{"compound": "In3AlPAs3", "space_group": "Cm", "method": "PBE0", "cell volume per atom [Å^3/atom]": 26.2}
{"compound": "LaNi2P2", "space_group": "I4/mmm, no. 139", "system": "external pressure of 7.5 GPa", "observed": "LaNi2P2 (I4/mmm) at ambient pressure: volume = 15.47 Å³/atom (diffraction)", "method": "DFT-PBEsol", "cell volume per atom [Å^3/atom]": 14.2}
{"compound": "ZrSnO4", "space_group": "Cmmm, no. 65", "system": "external pressure of 8 GPa", "method": "HISS", "cell volume per atom [Å^3/atom]": 11.9}
{"compound": "Ni8Ga", "space_group": "I4/mmm, no. 139", "method": "r2SCAN+rVV10", "cell volume per atom [Å^3/atom]": 10.6}